formula; symmetry; case; functional; remark; result; experimental value
zincblende indium nitride; -; -0.8% biaxial strain in the (001) plane; DFT-PBEsol; -; "E(ε) − E(0) 0.921 meV/atom; mean in-plane stress σ∥ (positive = tensile) -1.077 GPa"; -
wurtzite boron phosphide; P63mc, hexagonal; -1.6% uniaxial strain along [0001]; DFT-r2SCAN; -; "lowest Γ-point phonon frequency excluding acoustic modes (imaginary reported as negative) 220.3 cm^-1; lattice thermal conductivity (κxx + κyy + κzz)/3 at room temperature 452.4 W m⁻¹ K⁻¹; basal-plane (⊥ c) lattice thermal conductivity at room temperature 471.1 W m⁻¹ K⁻¹; lattice thermal conductivity in the c direction at room temperature 415.0 W m⁻¹ K⁻¹; direction-averaged lattice contribution to the thermal conductivity at room temperature with every element isotopically pure 492.4 W m⁻¹ K⁻¹"; "unstrained BP (F-43m): thermal conductivity 490 W/(m K) (295 K, time-domain thermoreflectance); unstrained BP (cubic, F-43m): thermal conductivity 500 W/(m K) (298 K); unstrained BP (zincblende, F-43m): thermal conductivity 4.6 W/(cm K), or 460 W/(m K)"
CaZnAsI; R-3m, rhombohedral; -; PBEsol+D3(BJ); -; harmonic average of the effective mass of holes over crystal directions 0.286 m_0; -
Er3InO (erbium indium oxide); Pm-3m, cubic; -; HISS; -; "N(E) within ~0.2 eV of EF 0.592 states/eV per atom; near-EF spin polarization 24.03 %; maximum local spin moment 3.043 μB"; -
SrPb2SnTe4 (strontium lead tin telluride); P2/m, monoclinic; -; optPBE-vdW; doubtful; harmonic average of the effective mass of holes over crystal directions 0.121 m_0; -
ZrFeCo4 intermetallic; F-43m, cubic; -; DFT-PBEsol; -; "polycrystalline shear wave velocity 3.139 km/s; Debye temperature ΘD from the average sound velocity 453.9 K"; -
vanadium monosulfide (VS); Pnma, orthorhombic; +0.5% biaxial strain in the (001) plane; DFT-PBEsol; without LO-TO splitting; highest phonon wavenumber at q = 0 (without LO–TO splitting) 410 cm^-1; -
Ni3Ag2Bi intermetallic; P-6m2, hexagonal; -; DFT-HSE06; without LO-TO splitting; highest phonon wavenumber at q = 0 (without LO–TO splitting) 235 cm^-1; -
CoBa2I6 (cobalt barium iodide); C2/m, monoclinic; -; M08-SO; -; maximum local spin moment 2.689 μB; -
Y2AuAg intermetallic; Amm2, orthorhombic; -; DFT (LDA); -; calculated band gap 0.00 eV; -
B2 iron monosilicide; -; -; DFT-PBEsol; -; "N(E) within ~0.2 eV of EF 0.363 states/eV per atom; Voigt–Reuss–Hill shear modulus 123.7 GPa; Young's modulus (Voigt–Reuss–Hill average) 320.2 GPa; elastic stiffness coefficient c11 464.3 GPa; elastic stiffness coefficient c12 157.4 GPa; elastic stiffness coefficient c44 107.0 GPa"; FeSi (P213): shear modulus 116.5 GPa (ultrasonic interferometry with synchrotron X-rays), Young's modulus 310 GPa
Ca2Rh3Ni intermetallic; R-3m, rhombohedral; -; WC; -; N(E) within ~0.2 eV of EF 0.916 states/eV per atom; -